{"compound": "AsCdClZn", "space_group": "No. 160", "method": "AM05", "remark": "doubtful: it includes the strain energy of another functional's geometry", "ΔEf [eV atom⁻¹]": -0.37}
{"compound": "rock-salt niobium(III) nitride", "method": "GGA-PBE", "remark": "doubtful: it includes the strain energy of another functional's geometry", "ΔEf [eV atom⁻¹]": -0.98, "measured": "NbN (ε, hexagonal, P63/mmc): formation enthalpy -236.6 kJ/mol"}
{"compound": "Pb2TiTaO6", "space_group": "I4/m", "method": "GGA-PBE", "remark": "doubtful", "ΔEf [eV atom⁻¹]": -2.25}
{"compound": "HfS₂Se₂Sn", "space_group": "No. 156", "method": "LAK", "remark": "doubtful: it includes the strain energy of another functional's geometry", "ΔEf [eV atom⁻¹]": -1.03}
{"compound": "YAl2", "space_group": "Fd-3m", "method": "GGA-PBEsol", "ΔEf [eV atom⁻¹]": -0.56, "measured": "formation enthalpy -160.4 kJ/mol (Calvet calorimetry)"}
{"compound": "Ti-W-Ru compound TiWRu₂", "space_group": "No. 123", "method": "GGA-PBEsol", "ΔEf [eV atom⁻¹]": -0.27}
{"compound": "W-Ir-Co-Al compound WIrCoAl", "space_group": "No. 99", "method": "GGA-PBE", "ΔEf [eV atom⁻¹]": -0.42}
{"compound": "rubidium gold aluminum fluoride (Rb₂AuAlF₆)", "space_group": "No. 225", "method": "TPSS", "ΔEf [eV atom⁻¹]": -2.58}
{"compound": "silicon(IV) oxide", "space_group": "No. 5", "method": "WC", "ΔEf [eV atom⁻¹]": -2.74, "measured": "SiO2 (alpha, P3121): formation enthalpy -910.94 kJ/mol (298 K)"}
{"compound": "Cu3Ga3Sn2", "space_group": "P4mm", "method": "GGA-PBE", "ΔEf [eV atom⁻¹]": 0.09}
{"compound": "cubic GeTe", "space_group": "Fm-3m", "method": "GGA-PBEsol", "ΔEf [eV atom⁻¹]": -0.10, "measured": "GeTe (R3m): formation enthalpy -7.8 kcal/mol (298 K)"}
{"compound": "Ge₃O₇Sn", "space_group": "No. 5", "method": "GGA-PBEsol", "ΔEf [eV atom⁻¹]": -1.57}
{"compound": "wurtzite Si₀.₅Ge₀.₅", "method": "r2SCAN meta-GGA", "ΔEf [eV atom⁻¹]": 0.04}
{"compound": "rock-salt ScSb", "space_group": "Fm-3m", "method": "PET-MAD-S 1.6 (machine-learned potential)", "ΔEf [eV atom⁻¹]": -1.13, "measured": "formation enthalpy -224 kJ/mol (298 K, direct synthesis calorimetry)"}
{"compound": "O₄S₂SnSr₂Zr", "space_group": "No. 87", "method": "r2SCAN meta-GGA", "remark": "doubtful: it includes the strain energy of another functional's geometry", "ΔEf [eV atom⁻¹]": -2.46}
{"compound": "silver lithium tantalum oxide (AgLiTa₂O₆)", "space_group": "No. 146", "method": "MS2", "ΔEf [eV atom⁻¹]": -2.42}
{"compound": "V2S3Se", "space_group": "P-6m2", "system": "P-6m2 order with 15% unlike pairs", "method": "PET-OMat-S (machine-learned potential)", "remark": "doubtful: it includes the strain energy of another functional's geometry", "ΔEf [eV atom⁻¹]": -0.80}
{"compound": "ordered AlP₀.₇₅As₀.₂₅", "space_group": "No. 38", "method": "GGA-PBEsol", "ΔEf [eV atom⁻¹]": -0.54}
{"compound": "In3Sn", "space_group": "Pmmn", "method": "DFT-LDA", "remark": "doubtful: it includes the strain energy of another functional's geometry", "ΔEf [eV atom⁻¹]": 0.02}
{"compound": "Ti-Ta-Co compound TiTa₃Co₈", "space_group": "No. 115", "method": "GGA-PBEsol", "ΔEf [eV atom⁻¹]": -0.28}
{"compound": "Ta3Co8Al", "space_group": "C2/m", "method": "GGA-PBE", "ΔEf [eV atom⁻¹]": -0.30}
{"compound": "Ga-Ni-Sn compound Ga₂Ni₂Sn", "space_group": "No. 127", "method": "GGA-PBE", "ΔEf [eV atom⁻¹]": -0.14}
{"compound": "SnWSe4", "space_group": "P2/m", "method": "DFT-LDA", "remark": "doubtful: it includes the strain energy of another functional's geometry", "ΔEf [eV atom⁻¹]": -0.27}
{"compound": "alpha-quartz germanium oxide", "method": "DFT-LDA", "ΔEf [eV atom⁻¹]": -1.85, "measured": "formation enthalpy -551 kJ/mol (hexagonal, 298 K)"}
{"compound": "C₈Si₇Zr", "space_group": "No. 156", "method": "GGA-PBE", "remark": "doubtful: it includes the strain energy of another functional's geometry", "ΔEf [eV atom⁻¹]": -0.15}
{"compound": "ordered Ta₀.₂Nb₀.₈N", "space_group": "No. 38", "method": "GGA-PBEsol", "ΔEf [eV atom⁻¹]": -1.37}
{"compound": "yttrium orthoniobate", "space_group": "No. 14", "method": "GGA-PBE", "remark": "doubtful: it includes the strain energy of another functional's geometry", "ΔEf [eV atom⁻¹]": -3.10}
{"compound": "lithium copper bismuth sulfide (LiCuBi₂S₆)", "space_group": "No. 146", "method": "MACE-MPA-0 (machine-learned potential)", "ΔEf [eV atom⁻¹]": -0.19}
{"compound": "Li₂O₆PTa", "space_group": "No. 148", "method": "r2SCAN meta-GGA", "ΔEf [eV atom⁻¹]": -2.51}
{"compound": "AlGa₂NP₂", "space_group": "No. 156", "method": "PET-OMat-S (machine-learned potential)", "ΔEf [eV atom⁻¹]": -0.37}
{"compound": "cadmium metastannate", "space_group": "No. 62", "method": "GGA-PBE", "remark": "doubtful: it includes the strain energy of another functional's geometry", "ΔEf [eV atom⁻¹]": -1.27}
{"compound": "BaCaSn2O6", "space_group": "P4/mmm", "method": "DFT-LDA", "ΔEf [eV atom⁻¹]": -2.52}